First-principles data

Crystal, Symmetry, observed, Theory, Calculated band-gap energy [eV]
In3Se4, P1, "In3Se4 (phase not stated): optical gap 0.55 eV (approximate, self-doped n-type)", HSE06 hybrid DFT, 1.06
InTeI, P3m1, -, r²SCAN+rVV10, 1.37
TeO2, P-421m, "TeO2 (α, P41212): optical gap 3.75 eV", HSE06+D3, 3.84
MgGe2Te2, P-3m1, -, HSE06 hybrid DFT, 0.00
ZnCN2, P42/mmc, ZnCN2 (I-42d): band gap 4.32 eV (indirect gap), DD-r²SCANH with spin-orbit coupling, 4.74
sodium indium iridium sulfide (Na2InIrS4), P4122, -, TASK, 2.48
Ru2ZnB2, Cmmm, -, r2SCAN meta-GGA, 0.00
niobium selenide (Nb2Se), P4/nmm, -, r2SCAN meta-GGA, 0.00
Cs2PbCdBr3Cl3, R3, -, r²SCAN+rVV10, 2.74
Co-Be-Al compound CoBeAl3, Cmcm, -, r2SCAN meta-GGA, 0.00
gallium hafnium telluride (Ga4Hf3Te8), R-3m, -, HSE06 hybrid DFT, 0.00
Na2Cu3Se3, Cmcm, -, r²SCAN+rVV10, 0.00
wurtzite zinc sulfide, P63mc, "band gap 3.91 eV (2H, 2 K, gap at Gamma)", HSE06+D3, 3.53
AlGe8P, Imm2, -, B3LYP, 0.84
mercury(II) metavanadate (HgV2O6), C2/m, -, r²SCAN+D4, 2.45
indium disilicate (In2Si2O7), C2/m, -, r2SCAN meta-GGA, 3.63